Simulation summary

* pre-perovskite PbTiO3: GGA-PBE cell length a 12.68 Å, length of lattice vector c 3.798 Å, density ρ 6.592 g cm⁻³, avg. NN distance rNN 1.931 Å, smallest first-neighbour distance of oxygen 1.782 Å, longest O–neighbour distance in the first coordination sphere 1.965 Å [measured: a = 12.385, c = 3.82 Å (293 K, diffraction); PbTiO3 (perovskite, P4mm): density = 8.014 g/cm³ (from unit-cell volume)]
* HfMoNbN3 (Imm2, No. 44), 16 GPa: GGA-PBEsol cell length a 3.024 Å, b 4.310 Å, length of lattice vector c 9.369 Å, density ρ 11.13 g cm⁻³, avg. NN distance rNN 2.122 Å